Formula  Space group  System  experiment  Functional  Result
GaInPSb  #25  biaxial ε_∥ = -1.2%, (100) plane  -  DFT (PBE)  unit-cell edge length a 4.286 Å; lattice parameter b 4.264 Å; unit-cell edge length c 6.050 Å; theoretical density 5.065 g cm⁻³; ⟨d_NN⟩ 2.546 Å; min. Sb–1NN distance 2.636 Å
ordered In₀.₅Ga₀.₅S  #187  -  -  PBE+D3(BJ)  unit-cell edge length a 3.733 Å; unit-cell edge length c 15.83 Å; theoretical density 4.324 g cm⁻³; ⟨d_NN⟩ 2.445 Å; min. S–1NN distance 2.391 Å; longest S–neighbour distance in the first coordination sphere 2.499 Å
VCu₂KSe₄  #40  biaxial ε_∥ = -1%, (100) plane  VCu2KSe4 (Ama2): a = 7.58, b = 18.484, c = 5.565 Å (293 K, diffraction, on the paper's own axes)  DFT (PBE)  unit-cell edge length a 7.801 Å; lattice parameter b 18.72 Å; unit-cell edge length c 5.566 Å; theoretical density 4.356 g cm⁻³; ⟨d_NN⟩ 2.484 Å; min. Se–1NN distance 2.301 Å
Al₂Hf₃Ba₃C₂  #115  -  -  DFT (PBE)  unit-cell edge length a 4.789 Å; unit-cell edge length c 10.80 Å; theoretical density 6.874 g cm⁻³; ⟨d_NN⟩ 2.613 Å
DyMn8As2P3  Pmmn  -  -  DFT (PBE)  unit-cell edge length a 3.526 Å; lattice parameter b 10.89 Å; unit-cell edge length c 9.861 Å
BiGaMn₆  #187  ε_[0001] = +0.8%, uniaxial  -  DFT (PBE)  unit-cell edge length a 5.406 Å; unit-cell edge length c 4.309 Å; theoretical density 9.262 g cm⁻³; ⟨d_NN⟩ 2.539 Å; min. Mn–1NN distance 2.379 Å; longest Mn–neighbour distance in the first coordination sphere 3.027 Å
SnAl₂MgO₆  #155  at 12 GPa  -  DFT (r2SCAN)  unit-cell edge length a 5.016 Å; unit-cell edge length c 12.40 Å; theoretical density 5.400 g cm⁻³; ⟨d_NN⟩ 1.876 Å; min. Al–1NN distance 1.834 Å; longest Al–neighbour distance in the first coordination sphere 1.894 Å
rhombohedral aluminum carbide  -  biaxial ε_∥ = +0.8%, (0001) plane  unstrained Al4C3 (D7_1 type, R-3m): a = 3.33, c = 24.98 Å; unstrained Al4C3 (R-3m): density 3 g/cm³ (X-ray density, X-ray diffraction)  DFT (PBE)  unit-cell edge length a 3.381 Å; unit-cell edge length c 25.06 Å; theoretical density 2.891 g cm⁻³; ⟨d_NN⟩ 1.980 Å; min. C–1NN distance 1.927 Å; longest C–neighbour distance in the first coordination sphere 2.193 Å
Ti₂CN  #166  biaxial ε_∥ = +2%, (0001) plane  -  DFT (r2SCAN)  unit-cell edge length a 3.087 Å; unit-cell edge length c 14.73 Å; theoretical density 4.990 g cm⁻³; ⟨d_NN⟩ 2.161 Å; min. Ti–1NN distance 2.158 Å; longest Ti–neighbour distance in the first coordination sphere 2.170 Å
Nb₂TaHfN₄  #25  -  -  DFT (LDA)  unit-cell edge length a 2.975 Å; lattice parameter b 5.465 Å; unit-cell edge length c 5.156 Å; theoretical density 11.91 g cm⁻³; ⟨d_NN⟩ 2.179 Å; min. Nb–1NN distance 2.187 Å
Mn₂Cr₂CuO₈  #64  -  -  PBE+U  unit-cell edge length a 6.261 Å; lattice parameter b 11.83 Å; unit-cell edge length c 8.051 Å
TiZrBa₂O₆  #123  initial symmetry P4/mmm  -  DFT (PBE)  unit-cell edge length a 5.821 Å; unit-cell edge length c 4.150 Å; theoretical density 6.021 g cm⁻³; ⟨d_NN⟩ 2.204 Å; minimum distance from Ti to any other atom 1.998 Å
ordered Hf₀.₅Zr₀.₅Ni₃  #187  ε_[112̄0] = +1%, uniaxial  -  DFT (PBE)  unit-cell edge length a 5.298 Å; unit-cell edge length c 4.291 Å; theoretical density 9.835 g cm⁻³; ⟨d_NN⟩ 2.530 Å; min. Ni–1NN distance 2.484 Å; longest Ni–neighbour distance in the first coordination sphere 2.856 Å
Cd3Zn5S8  P3m1  +3% uniaxial strain along [1-100]  -  DFT (r2SCAN)  unit-cell edge length a 3.996 Å; unit-cell edge length c 25.90 Å; theoretical density 4.360 g cm⁻³; ⟨d_NN⟩ 2.390 Å; min. Zn–1NN distance 2.326 Å; longest Zn–neighbour distance in the first coordination sphere 2.414 Å
WSnS₂Se₂  #10  -  -  rev-vdW-DF2  unit-cell edge length a 5.718 Å; lattice parameter b 3.484 Å; unit-cell edge length c 6.786 Å; theoretical density 6.455 g cm⁻³; ⟨d_NN⟩ 2.509 Å; lattice parameter β (conventional cell) 93.31 deg
Ta3Nb3C2N4  Cm  at 7.5 GPa  -  DFT (PBEsol)  unit-cell edge length a 12.01 Å; lattice parameter b 2.976 Å; unit-cell edge length c 7.465 Å; theoretical density 12.03 g cm⁻³; ⟨d_NN⟩ 2.172 Å; min. Nb–1NN distance 2.157 Å
BaB₂CrO₆  #148  -  -  PBE+U  unit-cell edge length a 5.031 Å; unit-cell edge length c 17.00 Å
Ga₇Te₁₀  #155  biaxial ε_∥ = +2%, (0001) plane  unstrained Ga7Te10 (R32): a = 14.323, c = 17.855 Å (diffraction)  DFT (PBE)  unit-cell edge length a 15.01 Å; unit-cell edge length c 18.05 Å; theoretical density 4.992 g cm⁻³; ⟨d_NN⟩ 2.639 Å; min. Te–1NN distance 2.585 Å; longest Te–neighbour distance in the first coordination sphere 2.736 Å
B3 aluminum phosphide  -  -  a = 5.451 Å (cubic), density 2.4 g/cm³ (cubic, 300 K)  DFT (PBEsol)  unit-cell edge length a 5.471 Å; theoretical density 2.351 g cm⁻³; ⟨d_NN⟩ 2.369 Å; min. P–1NN distance 2.369 Å; longest P–neighbour distance in the first coordination sphere 2.369 Å
ZnB4Ge  Pmmm  at 6 GPa  -  DFT (PBEsol)  unit-cell edge length a 3.020 Å; lattice parameter b 3.457 Å; unit-cell edge length c 5.238 Å; theoretical density 5.503 g cm⁻³; ⟨d_NN⟩ 1.973 Å; min. Zn–1NN distance 2.449 Å
In₄Te₂SeS  #156  biaxial ε_∥ = +1.5%, (0001) plane  -  PBE+D3(BJ)  unit-cell edge length a 4.194 Å; unit-cell edge length c 16.62 Å; theoretical density 5.413 g cm⁻³; ⟨d_NN⟩ 2.729 Å; min. Se–1NN distance 2.693 Å; longest Se–neighbour distance in the first coordination sphere 2.693 Å
MoNbS₄  -  nanosheet, uniaxial ΔL/L_0 = -0.75% along the in-plane direction orthogonal to a shortest lattice vector  -  DFT (PBEsol)  unit-cell edge length a 3.239 Å; lattice parameter b 5.562 Å; ⟨d_NN⟩ 2.407 Å; out-of-plane distance between the outermost atoms 3.123 Å; min. S–1NN distance 2.397 Å; longest S–neighbour distance in the first coordination sphere 2.449 Å
CoLi₂Cl₄  #65  ε_[010] = +1.5%, uniaxial  CoLi2Cl4 (low temperature orthorhombic, Cmmm): a = 7.139, b = 10.19, c = 3.594 Å (3.5 K, neutron powder diffraction, on the paper's own axes)  DFT (PBEsol)  unit-cell edge length a 7.179 Å; lattice parameter b 10.20 Å; unit-cell edge length c 3.449 Å; theoretical density 2.823 g cm⁻³; ⟨d_NN⟩ 2.430 Å; min. Co–1NN distance 2.393 Å
Pt5InP  P4/mmm  +0.5% biaxial strain in the (110) plane  unstrained Pt5InP (tetragonal, P4/mmm): a = 3.93, c = 6.95 Å  DFT (PBE)  unit-cell edge length a 3.998 Å; unit-cell edge length c 7.112 Å; theoretical density 16.38 g cm⁻³; ⟨d_NN⟩ 2.561 Å; min. In–1NN distance 2.815 Å; longest In–neighbour distance in the first coordination sphere 2.916 Å
TaNO  #12  ε_[010] = -1%, uniaxial  TaNO (C2/m): a = 12.931, b = 3.874, c = 6.698 Å (powder X-ray diffraction, on the paper's own axes)  DFT (PBEsol)  unit-cell edge length a 13.12 Å; lattice parameter b 3.827 Å; unit-cell edge length c 6.711 Å; theoretical density 8.731 g cm⁻³; ⟨d_NN⟩ 1.944 Å; min. Ta–1NN distance 1.910 Å
SnAl₂CaO₆  #155  at 5 GPa  -  DFT (r2SCAN)  unit-cell edge length a 5.165 Å; unit-cell edge length c 12.63 Å; theoretical density 5.268 g cm⁻³; ⟨d_NN⟩ 1.921 Å; min. Ca–1NN distance 2.217 Å; longest Ca–neighbour distance in the first coordination sphere 2.217 Å
V₄SrBa₃O₁₂  #47  -  -  PBE+U  unit-cell edge length a 3.943 Å; lattice parameter b 5.640 Å; unit-cell edge length c 11.25 Å
lead zirconate  #87  -  PbZrO3 (Pbam): density 8.3 g/cm³  DFT (PBE)  unit-cell edge length a 13.43 Å; unit-cell edge length c 3.993 Å; theoretical density 6.386 g cm⁻³; ⟨d_NN⟩ 2.039 Å; minimum distance from Pb to any other atom 2.245 Å
Ge3SiC2  P3m1  at 1 GPa  -  rVV10  unit-cell edge length a 3.136 Å; unit-cell edge length c 11.13 Å; theoretical density 4.731 g cm⁻³; ⟨d_NN⟩ 2.041 Å; min. Ge–1NN distance 1.941 Å; longest Ge–neighbour distance in the first coordination sphere 2.523 Å
Ti4Ni3P8  P-4m2  -  -  DFT (PBE)  unit-cell edge length a 3.483 Å; unit-cell edge length c 16.89 Å; theoretical density 4.985 g cm⁻³; ⟨d_NN⟩ 2.384 Å; min. Ni–1NN distance 2.175 Å; longest Ni–neighbour distance in the first coordination sphere 2.463 Å
Al₈Cu₂Ni₅Ir  #65  -  -  DFT (PBEsol)  unit-cell edge length a 5.827 Å; lattice parameter b 8.213 Å; unit-cell edge length c 8.199 Å; theoretical density 7.013 g cm⁻³; ⟨d_NN⟩ 2.497 Å; min. Ni–1NN distance 2.462 Å
Zn₂Mg₂S₃Se  #156  biaxial ε_∥ = +1.6%, (0001) plane  -  DFT (PBEsol)  unit-cell edge length a 4.007 Å; unit-cell edge length c 12.70 Å; theoretical density 3.333 g cm⁻³; ⟨d_NN⟩ 2.404 Å; min. S–1NN distance 2.327 Å; longest S–neighbour distance in the first coordination sphere 2.460 Å